Calculations on rock-salt RbH in Fm-3m with HSE yield a calculated band gap of 3.90 eV. Experiment gives it an optical gap of 4.91 eV (at an unstated temperature, by optical transmission).
With r²SCAN, we obtain for triclinic CaGd4O4(BO3)2 in #2 a net magnetic moment μ of 0.00 Bohr magnetons per atom.
With r2SCAN+rVV10, we obtain for monoclinic K2Pb2TeSe2 in #15 a net magnetic moment μ of 0.00 Bohr magnetons per atom.
With GGA-PBE, we obtain for orthorhombic BaSb in #62 a crystallographic density Dx of 5.34 g/cm³, a ΔE vs. competing phases of 149 meV per atom, a cohesion energy of 3.15 eV per atom and a density of states at the Fermi energy of 1.33 per eV per atom.